crystal; space group; system; theory; remark; result; experiment
LaPd2GaGe; P4/nmm; -; PET-OMat-S (machine-learned potential); -; lowest Γ-point phonon frequency excluding acoustic modes (imaginary reported as negative) 58.48 cm-1; -
KCO2H (100); Cmcm; slab thickness = 11.7 Å; HSE; -; "slab thickness between the outermost nuclei 10.89 Å; minimum distance between any two atoms 1.107 Å"; -
Ba2FeTaO6; Fm-3m; Ni substituting for Fe, 1 in 4; r2SCAN+rVV10; "not the ground state; doubtful: the k-mesh, or the interpolation on it, may be too coarse"; theoretical maximum bandgap in the neighbourhood of the Fermi energy 1.004 eV; -
Ba2 In3 Mg1 Pd4; C222; -; r2SCAN+SOC; -; DOS within ~0.4 eV of EF 0.507 states/eV per atom; -
N3 Ti5 V1; Cmmm; Fe substitutional on vanadium (Fe_V), on 1 of 4 sublattice sites; r²SCAN; -; "unit-cell edge length a 6.964 Å; cell parameter along the b axis 20.60 Å; c-axis lattice parameter 3.006 Å; doped-site bond distance d_avg, averaged over the 3 nearest neighbours 2.047 Å; change in average atomic volume 0.182 %"; -
Ca2AuCuP2; P-6m2; -; LDA; -; DOS within ~0.4 eV of EF 0.267 states/eV per atom; -
Hf1 Nb1 Se2 Te2; Cm; -; rVV10; doubtful: the average over energy may be far from the value at the Fermi level itself, and can even change the other way; DOS within ~0.4 eV of EF 0.540 states/eV per atom; -
Co8 Ti1; I4/mmm; -; r²SCAN; doubtful; magnetic moment per atom 1.35 μ_B/atom; -
Ag5 Zr1; P4/mmm; Cd substitutional on Ag (Cd_Ag) (site 3 of 3), on 1 of 20 sublattice sites; r2SCAN+rVV10; -; DOS within ~0.4 eV of EF 0.475 states/eV per atom; -
AgInTe2; Pna21; -; TASK; -; theoretical minimum vertical band gap 1.096 eV; AgInTe2 (I-42d): smallest direct gap = 1.12 eV (300 K, absorption)
Al5 W1; P6322; Lu substitutional on W (Lu_W), on 1 of 8 sublattice sites; GGA-PBEsol; doubtful; substitution energy E_sub 0.77 eV; -
BaRhO6I; P312; (11-20) surface, 10.5 Å film; LDA; -; E_vac − E_VBM 5.38 eV; -
aragonite CaCO3; Pnma; (001) surface, 7.9 Å film; r2SCAN+D3(BJ); -; surface energy γ 0.86 J m-2; CaCO3 (R-3c): surface energy = 0.23 J/m² (single crystal, 298 K)
EuAu2Ge2; I4/mmm; (100) surface, 6.6 Å film; GGA-PBEsol; doubtful; DOS within ~0.2 eV of EF 1.480 states/eV per atom; -
Hf3 Nb1 V8; Cm; -; r²SCAN; -; "unit-cell edge length a 8.738 Å; cell parameter along the b axis 5.045 Å; c-axis lattice parameter 9.115 Å"; -
Mn1 Sc1 Si1 (100); P4/nmm; slab thickness = 9.4 Å; TM; -; work function Φ 4.02 eV; -
WCo3; I4/mmm; (100) surface, 8.9 Å film; optPBE-vdW; -; work function Φ 4.98 eV; -
Sc1 Se1 Te1; Cmcm; -; PET-OMAD-S (machine-learned potential); -; "Voigt–Reuss–Hill shear modulus 30.43 GPa; Young's modulus (Voigt–Reuss–Hill average) 75.12 GPa; polycrystalline Poisson's ratio ν (Hill average) 0.234"; -
Cu1 Mg11 Y1; C2/m; neutral Cu on the Mg site (Cu_Mg) (next to 1 Cu, 12 Mg and 1 Y), 52-atom host supercell; MS-PBEl; -; DOS within ~0.4 eV of EF 0.486 states/eV per atom; -
germanium(II) selenide; C2/m; -; rVV10; -; atomic volume 25.2 Å³ per atom; GeSe (Pnma): volume = 22.91 Å³/atom (diffraction)
Cd4 S1 Se3; Pmm2; -; r2SCAN+SOC; -; "theoretical maximum bandgap in the neighbourhood of the Fermi energy 1.024 eV; theoretical ε(lowest unoccupied) − ε(highest occupied) 1.024 eV"; -
Ru1 Si1 Zn2 (10-10); P63/mmc; slab thickness = 10.3 Å; BEEF-vdW; doubtful: it includes the strain energy of another functional's geometry; surface energy γ 1.71 J m-2; -
HfZrV4; F-43m; neutral Hf vacancy, 24-atom cell, from the pure elements; r2SCAN+SOC; doubtful: it includes the strain energy of another functional's geometry; formation energy 2.98 eV; -
Mg2 Ni1 O3 (11-20); P-3m1; slab thickness = 8.9 Å; PBEsol+U; -; maximum spin magnetic moment on a single atom 1.769 Bohr magnetons; -
Al1 Ca2 Ga4 Zn3; P-4m2; neutral Ca self-interstitial (Ca_i), 30-atom supercell, elemental reference states; HSE; doubtful: it includes the strain energy of another functional's geometry; formation energy 2.91 eV; -
Au3 In3 Sb1 (0001); R-3; slab thickness = 11.2 Å; HSE; doubtful: it includes the strain energy of another functional's geometry; surface energy γ 0.41 J m-2; -
C5 Nb1 Ta3; Cm; -; GGA-PBEsol; -; atomic volume 11.8 Å³ per atom; -
Cd5 Hg1 S3 Se3; P3m1; Mn substitutional on Cd (Mn_Cd) (site 1 of 5), on 1 of 15 sublattice sites; N12; doubtful: it includes the strain energy of another functional's geometry; substitution energy E_sub 0.83 eV; -
Ba4Mg5Y; -; (110) film, about 12 Å thick (on the ordered crystal's own axes), with Sr for the outermost Ba; GGA-PBEsol; -; "mean nearest-neighbor separation 3.389 Å; vertical height h between the lowest and highest atoms 8.974 Å; separation between a replacement atom and the closest atom in the rest of the thin film 3.485 Å"; -
L12 VRh3; -; -; PBEsol+DMFT; -; "maximum PM-phase persistent d-shell moment 0.112 Bohr magnetons; largest instantaneous d-shell moment m_inst 1.850 Bohr magnetons"; -
Ba1 Pt1 Sn3; I4mm; Sb substitutional on Sn (Sb_Sn) (8-fold site), on 1 of 15 sublattice sites; r²SCAN; -; "unit-cell edge length a 4.948 Å; c-axis lattice parameter 11.10 Å; doped-site bond distance d_avg, averaged over the 2 nearest neighbours 2.696 Å; change in average atomic volume 0.127 %"; -
Cd2 Hg1 Mg3 Te6; Cm; neutral vacant Te site (Va_Te) (site 5 of 6), 36-atom host supercell; DD-RSH-CAM; -; "theoretical maximum bandgap in the neighbourhood of the Fermi energy 2.331 eV; theoretical ε(lowest unoccupied) − ε(highest occupied) 2.331 eV"; -